DFT results

rhombohedral Rb₂I₂BrCl₃ in No. 160 | PBEsol | E_f -1.18 eV atom⁻¹
orthorhombic Pb₃Si in No. 51 | HSE06 | E_f 0.38 eV atom⁻¹
trigonal ZrTi₄MoN₆ in No. 156 | PBEsol | E_f -1.63 eV atom⁻¹
cubic Mo₂WAl in No. 225 | HSE06 | E_f 0.03 eV atom⁻¹
B2 PdCu | PET-OMAD-S (machine-learned potential) | E_f -0.11 eV atom⁻¹ [measured: formation enthalpy = -25.3 kJ/mol]
trigonal Pt₂ZnGa₂ in No. 164 | SCAN (remark: doubtful: it includes the strain energy of another functional's geometry) | E_f -0.69 eV atom⁻¹
orthorhombic ScTaO₄ in No. 36 | SevenNet-l3i5 (machine-learned potential) | E_f -3.07 eV atom⁻¹
orthorhombic Sr₄SnAs in No. 63 | LDA | E_f -0.73 eV atom⁻¹
orthorhombic Ti₄CN₃ in No. 38 | HSE06 | E_f -1.18 eV atom⁻¹
tetragonal NaLiSeO₄ in No. 82 | r²SCAN | E_f -1.50 eV atom⁻¹
monoclinic Mg₄SSe₂Te in No. 12 | PET-OMAD-S (machine-learned potential) | E_f -1.18 eV atom⁻¹
Sr3CaRu4P4 in I4mm | HSE06 | E_f -0.98 eV atom⁻¹